Simulation summary

Compound  Space group  System  observed  Method  Remark  Result
trigonal Au8WSSe6  P3m1  -  -  PET-OMAD-S (machine-learned potential)  doubtful: it includes the strain energy of another functional's geometry  ΔE_f 0.38 eV per atom
rhombohedral Pr2TiAlO6  R-3  [0001] axis strained uniaxially by +0.5%  -  PBE  -  total magnetic moment per atom 0.50 μ_B/atom
orthorhombic ordered Mg0.75Zn0.25O  Cmmm  -  -  PBEsol  without LO-TO splitting  highest-frequency Γ mode without LO–TO splitting 557 cm^-1
cubic CaH2  Fm-3m  under 1.5 GPa pressure  CaH2 (Pnma) at ambient pressure: volume 12.23 Å³/atom (293 K, diffraction)  PBEsol  -  atomic volume 12.5 Å3/atom